| Compound | Space group | Functional | Cell volume per atom [Å3/atom] | measured |
|---|---|---|---|---|
| NiCu2Zn | #225 | WC | 11.6 | NiCu2Zn (P4/mmm): volume 12.01 Å³/atom (diffraction) |